DFT results

| crystal | space group | theory | remark | result | expt. |
|---|---|---|---|---|---|
| Rb2LiNiF6 | C2/m | r²SCAN+U | the magnetic order is undecided | maximum atomic magnetic moment μ_max 1.75 Bohr magnetons; J_s 0.07 T; magnetic energy difference ΔE = E_other − E_FM (lowest-energy other order) 0.0 meV per magnetic atom | - |
| potassium sodium nickel fluoride K2NaNiF6 | No. 139 | r²SCAN+U | the magnetic order is undecided | maximum atomic magnetic moment μ_max 0.89 Bohr magnetons; J_s 0.09 T; magnetic energy difference ΔE = E_other − E_FM (lowest-energy other order) 0.0 meV per magnetic atom | - |
| CrSiTe3 | R-3 | r2SCAN meta-GGA | the magnetic order is undecided | maximum atomic magnetic moment μ_max 3.22 Bohr magnetons; J_s 0.24 T; magnetic energy difference ΔE = E_other − E_FM (lowest-energy other order) 1 meV per magnetic atom | ordered moment = 2.86 μB (layered rhombohedral, single crystal, for Cr, 2 K, dc magnetization), saturation moment per atom = 0.572 μB (single crystal, 2 K, SQUID magnetometry) |
| cesium calcium iron arsenide CsCaFe4As4 | No. 123 | r2SCAN meta-GGA | - | maximum atomic magnetic moment μ_max 2.86 Bohr magnetons; J_s 0.00 T; absolute value of the spin polarization at E_F 0.0 %; magnetic energy difference ΔE = E_other − E_FM (lowest-energy other order) -163 meV per magnetic atom | - |
| cesium thallium cobalt fluoride Cs2TlCoF6 | No. 225 | r²SCAN+U | - | maximum atomic magnetic moment μ_max 3.13 Bohr magnetons; J_s 0.00 T; magnetic energy difference ΔE = E_other − E_FM (lowest-energy other order) -8.7 meV per magnetic atom | - |
| uranium nickel silicide UNiSi2 | No. 63 | r2SCAN meta-GGA | - | maximum atomic magnetic moment μ_max 2.25 Bohr magnetons; J_s 0.00 T; absolute value of the spin polarization at E_F 0.0 %; magnetic energy difference ΔE = E_other − E_FM (lowest-energy other order) -49 meV per magnetic atom | saturation moment per atom = 0.28 μB (CeNiSi2 type) |
| Eu2OCl2 | No. 164 | DFT (PBE) | - | maximum atomic magnetic moment μ_max 6.68 Bohr magnetons; J_s 1.25 T; absolute value of the spin polarization at E_F 100 %; magnetic energy difference ΔE = E_other − E_FM (lowest-energy other order) 0.0 meV per magnetic atom | - |
| barium silver oxide Ba2AgO3 | No. 71 | r2SCAN meta-GGA | - | maximum atomic magnetic moment μ_max 0.13 Bohr magnetons; J_s 0.00 T; magnetic energy difference ΔE = E_other − E_FM (lowest-energy other order) -8 meV per magnetic atom | - |
| YCoPH | P4/nmm | r2SCAN meta-GGA | the magnetic order is undecided | maximum atomic magnetic moment μ_max 0.64 Bohr magnetons; J_s 0.13 T; absolute value of the spin polarization at E_F 34 %; magnetic energy difference ΔE = E_other − E_FM (lowest-energy other order) 0.0 meV per magnetic atom | - |
| manganese chromium chloride MnCrCl4 | No. 43 | r²SCAN+U | - | maximum atomic magnetic moment μ_max 4.48 Bohr magnetons; J_s 0.34 T; magnetic energy difference ΔE = E_other − E_FM (lowest-energy other order) -10 meV per magnetic atom | - |
| iron iridium bromide FeIrBr6 | No. 163 | r²SCAN+U+rVV10 | - | maximum atomic magnetic moment μ_max 3.98 Bohr magnetons; J_s 0.00 T; magnetic energy difference ΔE = E_other − E_FM (lowest-energy other order) -9 meV per magnetic atom | - |
| barium manganese tantalum oxide Ba2MnTaO6 | No. 139 | r2SCAN meta-GGA | - | maximum atomic magnetic moment μ_max 3.25 Bohr magnetons; J_s 0.00 T; magnetic energy difference ΔE = E_other − E_FM (lowest-energy other order) -12 meV per magnetic atom | - |
| gadolinium tantalum oxide GdTa3O9 | No. 150 | DFT (PBE) | - | maximum atomic magnetic moment μ_max 6.81 Bohr magnetons; J_s 0.45 T; magnetic energy difference ΔE = E_other − E_FM (lowest-energy other order) 0.0 meV per magnetic atom | - |
| chromium rhodium vanadium sulfide Cr2RhVS6 | No. 148 | r²SCAN+rVV10 | - | maximum atomic magnetic moment μ_max 2.68 Bohr magnetons; J_s 0.00 T; magnetic energy difference ΔE = E_other − E_FM (lowest-energy other order) -6.4 meV per magnetic atom | - |
| Cr2TiO6 | P42/mnm | r²SCAN+U | - | maximum atomic magnetic moment μ_max 1.88 Bohr magnetons; J_s 0.53 T; absolute value of the spin polarization at E_F 100 %; magnetic energy difference ΔE = E_other − E_FM (lowest-energy other order) 52 meV per magnetic atom | - |
| Co2(AsO4)F | I41/amd | r²SCAN+U | - | maximum atomic magnetic moment μ_max 2.62 Bohr magnetons; J_s 0.00 T; magnetic energy difference ΔE = E_other − E_FM (lowest-energy other order) -11 meV per magnetic atom | - |